Computed values

Ni2Mo3O8 (P6_3mc); LAK; average volume per atom: 11.2 Å^3/atom
BaZnF4 (barium zinc fluoride) (Cmc2_1); rVV10; average volume per atom: 15.2 Å^3/atom; vs lab value: volume = 14.93 Å³/atom (290 K, diffraction)